## NbNiTe5 (#63)
r2SCAN+rVV10 results
spin polarisation of the current, negative for the minority spin: 0.0 %
root-mean-square Fermi velocity: 5.95 10⁵ m/s
lowest plasma frequency of any direction: 1.39 eV
resistivity times mean free path: 36.4 10⁻¹⁶ Ω m²
resistivity times mean free path, along the best axis: 21.3 10⁻¹⁶ Ω m²
resistivity times mean free path, along the worst axis: 115.7 10⁻¹⁶ Ω m²

## Be5Pd2Y (#187)
phonons alone in r2SCAN, at 300 K results
mean free path of electrons at 300 K in r2SCAN: 6.2 nm

## SnS (Pnma), start: HSE06
GW (G0W0@HSE06) results
calculated band gap: 0.65 eV
measured: band gap 1.05 eV (alpha-SnS, orthorhombic Pnma)

## PtNa2H2 (#71)
r2SCAN results
resistivity at 300 K: 9.0 μΩ cm

## half-Heusler MgCuBi (F-43m)
phonons alone in PBEsol, at 300 K, with spin-orbit coupling results
phonon-limited resistivity at 300 K, with spin-orbit coupling: 17.46 μΩ cm
mean free path of electrons at 300 K, with spin-orbit coupling: 19.6 nm

## AlHgS2 (#12)
the Bethe-Salpeter equation (on r2SCAN's bands) results
binding energy of the lowest singlet exciton by the Bethe-Salpeter equation: 0.437 eV
height of the first bright exciton above the lowest singlet: 0.000 meV
total oscillator strength of the first bright exciton: 2.72 per nm³
best-polarised oscillator strength of the first bright exciton: 8.1 per nm³
height of the lowest singlet exciton above the lowest triplet: 364.3 meV

## WGeSi (#129)
r2SCAN results
resistivity at 300 K of a square wire 8 nm wide in r2SCAN: 34.1 μΩ cm

## Sr2Cu2Hg (R-3m)
PBEsol results
density: 6.30 g/cm³
states at Fermi level: 0.60 per eV per atom

## CeNBr (#129)
HSE06 results
calculated band gap: 2.52 eV

## CaMgIn6 (Fm-3m)
r2SCAN results
calculated band gap: 0.00 eV

## PdGe (#62)
a learned potential, at 300 K with vibrations, on a structure that the potential relaxed and DFT didn't results
volume at 300 K with vibrations by a learned potential: 15.88 Å³ per atom
measured: volume 15.75 Å³/atom (diffraction)

## Ni16Mg6P7 (#225)
r2SCAN results
density: 6.36 g/cm³
energy above competing phases: 22 meV/atom
cohesive energy: 4.27 eV/atom
states at Fermi level: 0.39 per eV per atom

## SmTeF (#129)
r2SCAN+rVV10 results
remark: 4f moments left out
net magnetic moment: 0.00 μB per atom

## Ba2Mn2SbAsF2 (P4/nmm)
r2SCAN results
density-of-states mass of the electrons: 4.15 mₑ
electron mass in the lightest direction: 1.91 mₑ
electrons' distance to the next band at their edge: 0.00 eV
density-of-states mass of the holes: 2.25 mₑ
hole mass in the lightest direction: 0.38 mₑ
holes' distance to the next band at their edge: 0.00 eV

## Mo3Sb (#223)
PBE results
density: 10.17 g/cm³
energy above competing phases: 118 meV/atom
cohesive energy: 5.29 eV/atom
states at Fermi level: 0.65 per eV per atom

## AlNiZr (#189)
PBEsol results
formation energy: -0.67 eV per atom